Simulation summary

HfTa₁₀O₂₅ (P4̄m2) by r2SCAN -> ΔEf -3.00 eV atom⁻¹
Sr₃MoN₄ (R3c) by r2SCAN -> mean atomic volume 17.1 A^3/atom [measured: Sr3MoN4 (C2/c): volume = 18.70 Å³/atom (293 K, diffraction)]
TlC₂O₂ (C2/m) by r2SCAN+rVV10 -> ΔEf -0.66 eV atom⁻¹
Cs₄Mo₃Re₂O₁₈ (C2/c) by r2SCAN -> low-frequency dielectric constant 6.3
Mg₂ZnGa₂ (I4/mmm) by r2SCAN, from the optical spectrum -> intraband plasma frequency 8.13 eV
NaScF₃ (Cmcm) by r2SCAN+rVV10 -> ΔEf -3.38 eV atom⁻¹
BaNi₂Si (Pmmn) by r2SCAN -> magnetic moment 0.00 μ_B/atom
Na2BaSbH (P4/mmm) by r2SCAN+rVV10, averaged at 300 K -> mean hole effective mass mh* 0.34 m0
CuAu-ordered CuInS2 (P-4m2) by r2SCAN -> mean atomic volume 21.2 A^3/atom [measured: CuInS2 (I-42d): volume = 21.04 Å³/atom (diffraction)]
Tl₂ZnBr₄ (Pnma) by r2SCAN+rVV10 -> magnetic moment 0.00 μ_B/atom
TlBiSe2 (R-3m) by r2SCAN -> volumetric mass density 7.86 g cm⁻³, energy above the lowest-energy combination of other phases -49 meV atom⁻¹, atomisation energy per atom 2.86 eV atom⁻¹
Li₂BeB (P2₁/m) by r2SCAN -> magnetic moment 0.00 μ_B/atom
Cu₂SiTe₃ (Imm2) by HSE06 -> calculated bandgap 0.00 eV
Hg₂P₂Se₆ (P1̄) by r2SCAN+rVV10 -> low-frequency dielectric constant 14.3
La₂GeI₂ (P3̄m1), temperature: 300 by r2SCAN+D4 -> largest principal value of the lattice thermal conductivity tensor at 300 K from r²SCAN with van der Waals interactions 4.8 W/(m K), lowest directional κL at 300 K (r2SCAN, phonon BTE) 0.57 W/(m K), κL,max/κL,min (r2SCAN+vdW, 300 K) 8.4, mean κ_lat at 300 K with no phonon–isotope scattering (r2SCAN phonon BTE) 3.39 W/(m K), mean fractional phonon linewidth ⟨Γ/ω⟩ at T = 300 K from vdW-corrected r²SCAN 1.2 %, relative coherence contribution to the lattice thermal conductivity at 300 K (BTE, r2SCAN) 2 %
calcium scandium germanate garnet by r2SCAN -> low-frequency dielectric constant 11.4
AgScS2 (R3m) by r2SCAN+rVV10 (remark: without LO-TO splitting) -> maximum zone-center phonon frequency (no LO-TO splitting) 374 1/cm
MnNiGaGe₂ (P4/nmm) by r2SCAN -> magnetic moment 0.00 μ_B/atom
MgMnB₄ (Pbam) by a learned potential, quasi-harmonic to first order, on a structure that the potential relaxed and DFT didn't -> direction-averaged linear CTE at 300 K (MLIP) 8.2 ppm/K, average linear CTE (300–1000 K, MLIP) 10.8 ppm/K, average Grüneisen parameter at 300 K from a machine-learning potential 1.40, constant-volume temperature derivative of pressure at 300 K from a machine-learned force field 4.18 MPa/K, lattice thermal expansion coefficient (1/a)(da/dT) at 300 K with an ML potential 6.4 ppm/K, MLIP-predicted axial thermal expansion coefficient αb at 300 K 7.5 ppm/K
silver tetraiodobismuthate (AgBiI₄) (P2/m) by r2SCAN+D4 -> minimum splitting between the top two valence bands near the VBM 0.41 eV, lowest hole effective mass in any crystal direction 0.66 m0, largest principal effective mass of holes 13.02 m0, splitting between the top two valence bands at the VBM 0.46 eV, mean in-plane effective mass of electrons me* 0.35 m0
BaICl (Pnma) by r2SCAN+rVV10 -> magnetic moment 0.00 μ_B/atom
Ga₄GeSiTe₂ (P4̄2c) by r2SCAN -> mean atomic volume 26.1 A^3/atom
Sr₂GaSnN (P2₁/m) by r2SCAN+rVV10 -> ΔEf -0.82 eV atom⁻¹
Nb₄CoBe (F4̄3m) by r2SCAN -> mean atomic volume 15.5 A^3/atom